First-principles data

- Ba5PI5 (C2/m): r2SCAN+rVV10 enthalpy of formation -1.75 eV per atom
- Zr3K2Cl9 (C2/m): r2SCAN+rVV10 enthalpy of formation -2.12 eV per atom
- LaCuSi (P4/nmm): r2SCAN meta-GGA V/N 21.1 Å³ per atom [experiment: LaCuSi (P63/mmc): volume = 21.41 Å³/atom (diffraction)]
- Ir3ScLa2Ge4 (P-4m2): r2SCAN meta-GGA elastic constant C11 180 GPa, elastic constant C12 103 GPa, elastic constant C13 109 GPa, elastic constant C33 191 GPa, elastic constant C44 52.4 GPa, elastic constant C66 32.3 GPa
- AlCo3Y3 (Cmcm): r2SCAN meta-GGA J_s 0.23 T, spin polarization at the Fermi level 7 %
- Zn3TiHf2 (P4/mmm): r2SCAN meta-GGA abs(C_Q) for Ti 1.93 MHz, highest NQR transition frequency for Ti 0.414 MHz
- Sr2Pt2Zn15 (R-3m): r2SCAN meta-GGA (remark: metallic, and in good metals electrons carry most of the heat) K/μ 2.11, speed of sound (longitudinal) 4.01 km s⁻¹, S-wave velocity V_S 2.16 km s⁻¹, average sound velocity 2.42 km s⁻¹, Debye temperature 283 K, κ_L,min 0.72 W/m-K
- C6H10N2O2 (P-1): r2SCAN with spin–orbit coupling spin-orbit-induced spin splitting in the valence band 0.00 meV, spin-splitting coefficient α_VB 0.00 eV Å, spin-orbit-induced spin splitting in the conduction band 0.00 meV, coefficient α of the linear-in-k spin splitting in the conduction band 0.00 eV Å